{"formula": "ordered Cd0.5Zn0.5O", "sg": "R3m, rhombohedral", "case": "+3% uniaxial deformation along [0001]", "xc": "GGA-PBE", "calculated energy gap [eV]": 0.00}
{"formula": "LaMg4NaAs4", "sg": "P2/m, monoclinic", "xc": "HSE06@PBE", "calculated energy gap [eV]": 1.45}
{"formula": "AlScLa2O6", "sg": "P4/mmm, tetragonal", "xc": "HSE06 hybrid DFT", "calculated energy gap [eV]": 4.37}
{"formula": "AuSbO2", "sg": "R-3m, rhombohedral", "xc": "GGA-PBEsol", "calculated energy gap [eV]": 0.00}
{"formula": "ordered In0.5Al0.5N", "sg": "P-4m2, tetragonal", "xc": "HSE06 hybrid DFT", "calculated energy gap [eV]": 2.27, "measured": "In0.5Al0.5N (alloy, wurtzite, P63mc): optical gap 2.56 eV (film, sputtered on sapphire, degenerate n-type 10^20-10^21 cm-3, Burstein-Moss shifted)"}
{"formula": "chalcopyrite AlAgSe2", "case": "biaxial ε∥ = -3%, (110) plane", "xc": "GGA-PBE", "calculated energy gap [eV]": 1.19, "measured": "unstrained AlAgSe2 (I-42d): band gap 2.7 eV (powder, diffuse reflectance)"}
{"formula": "ZnMg2O3", "sg": "P3m1, trigonal", "case": "biaxial ε∥ = -2.4%, (0001) plane", "xc": "HSE06@PBE", "calculated energy gap [eV]": 3.84}
{"formula": "Pt2Co2Fe", "sg": "I4/mmm, tetragonal", "xc": "RPBE", "calculated energy gap [eV]": 0.00}
{"formula": "ordered In0.5Ga0.5N", "sg": "P3m1, trigonal", "case": "at a pressure of 6 GPa", "xc": "GW (G0W0 from LDA)", "calculated energy gap [eV]": 1.04, "measured": "In0.5Ga0.5N (alloy, wurtzite, P63mc): band gap 1.75 eV (film, 295 K, optical absorption)"}
{"formula": "ordered Zr0.5Ti0.5O2", "sg": "P-4m2, tetragonal", "xc": "HSE06 hybrid DFT", "calculated energy gap [eV]": 3.89, "measured": "Zr0.5Ti0.5O2 (alloy, Pbcn): band gap 3.65 eV (diffuse reflectance at room temperature)"}
{"formula": "ordered GaTe0.5Se0.5", "sg": "R3m, rhombohedral", "case": "biaxial ε∥ = -0.5%, (0001) plane", "xc": "HSE06@PBE", "remark": "doubtful: the step to a band edge, which was taken from another method's bands, may not hold here", "calculated energy gap [eV]": 0.76, "measured": "GaTe0.5Se0.5 (alloy, monoclinic, C2/m): band gap 1.8 eV (nanostructure, photoluminescence)"}
{"formula": "WNbS2Se2", "sg": "P3m1, trigonal", "xc": "optB88-vdW", "calculated energy gap [eV]": 0.00}
{"formula": "cinnabar-type HgSe", "sg": "P3_221, trigonal", "case": "biaxial ε∥ = +0.5%, (0001) plane", "xc": "r2SCAN+D3(BJ)", "calculated energy gap [eV]": 0.80, "measured": "unstrained HgSe (F-43m): band gap 0.0 eV (zero-gap material)"}
{"formula": "W2CuTi", "sg": "R3m, rhombohedral", "case": "lattice parameters set to TiCuAl2 values", "xc": "GGA-PBEsol", "calculated energy gap [eV]": 0.00}
{"formula": "NbWSi2", "sg": "Immm, orthorhombic", "case": "lattice parameters set to TiNbSi2 values", "xc": "r2SCAN meta-GGA", "calculated energy gap [eV]": 0.00}
{"formula": "tetragonal AuCsI3", "sg": "I4/mmm, tetragonal", "case": "biaxial ε∥ = +1.2%, (100) plane", "xc": "HSE06@PBE", "calculated energy gap [eV]": 1.18, "measured": "unstrained AuCsI3 (I4/mmm): band gap 1.06 eV (powder, optical absorption edge)"}
{"formula": "SrSi2", "sg": "P4_132, cubic", "case": "biaxial ε∥ = +1.5%, (001) plane", "xc": "GGA-PBEsol", "calculated energy gap [eV]": 0.00, "measured": "unstrained SrSi2 (P4132): band gap 0.04 eV (infrared optical conductivity)"}
{"formula": "MoNbO5", "sg": "Amm2, orthorhombic", "case": "at a pressure of 8 GPa", "xc": "GGA-PBE", "calculated energy gap [eV]": 0.00}
{"formula": "In2GaAlP2As2", "sg": "P1", "xc": "HSE06@PBE", "calculated energy gap [eV]": 1.21}
{"formula": "SnGe2O6", "sg": "C2, monoclinic", "case": "C2 chemical order, 33% hetero-pairs", "xc": "r2SCAN meta-GGA", "calculated energy gap [eV]": 3.14}
{"formula": "Cu2CdMgO4", "sg": "Pm, monoclinic", "case": "Pm chemical order, 46% hetero-pairs", "xc": "GGA-PBEsol", "calculated energy gap [eV]": 0.00}
{"formula": "Nb2S3Se", "case": "sheet", "xc": "revPBE", "calculated energy gap [eV]": 0.00}
{"formula": "Sn2Pd3Sb2", "sg": "Cm, monoclinic", "case": "lattice parameters set to Ni3Sn2Sb2 values", "xc": "AM05", "calculated energy gap [eV]": 0.00}
{"formula": "Sn2Si5", "sg": "Imma, orthorhombic", "case": "lattice parameters set to Ge2Si5 values", "xc": "GGA-PBE", "calculated energy gap [eV]": 0.00}
{"formula": "SnGeSi2O8", "sg": "Imm2, orthorhombic", "case": "+1% uniaxial deformation along [010]", "xc": "HSE06@PBE", "calculated energy gap [eV]": 4.61}
{"formula": "TiSnPb2O6", "sg": "P4/mmm, tetragonal", "xc": "GGA-PBEsol", "calculated energy gap [eV]": 1.79}
{"formula": "ZnMg3Si4As8", "sg": "P1, triclinic", "xc": "PBE0", "calculated energy gap [eV]": 2.58}
{"formula": "BCT-ZnO", "case": "+1% uniaxial deformation along [001]", "xc": "GGA-PBEsol", "calculated energy gap [eV]": 0.67, "measured": "unstrained ZnO (P63mc): band gap 3.4 eV (0 K)"}
{"formula": "ε-HFeO2", "xc": "r2SCAN+rVV10", "calculated energy gap [eV]": 0.60}
{"formula": "ordered AlP0.5As0.5", "sg": "P3m1, trigonal", "xc": "GW (G0W0 from LDA)", "calculated energy gap [eV]": 2.22}
{"formula": "CoSr2LiN2", "sg": "P4_2/mnm, tetragonal", "case": "spin-restricted", "xc": "GGA-PBE", "calculated energy gap [eV]": 0.00}
{"formula": "ordered Mg0.25Zn0.75O", "sg": "Amm2, orthorhombic", "case": "-2.4% strain along [010], no Poisson relaxation", "xc": "HSE06@PBE", "calculated energy gap [eV]": 3.05, "measured": "Mg0.25Zn0.75O (alloy, wurtzite, P63mc): band gap 3.8 eV (film, 300 K, optical absorption)"}